Task: estimate the HSE06 result for ZrSiC2 in P3m1 (P3m1 order with 25% unlike pairs).
Answer: calculated VBM–CBM gap 1.35 eV

Task: estimate the HSE06 result for RuGe in Pm-3m (on the lattice of RuSi).
Answer: calculated VBM–CBM gap 0.00 eV
As measured, unstrained RuGe (B20 cubic, P213) has a band gap of 0.15 eV (ceramic, electrical resistivity).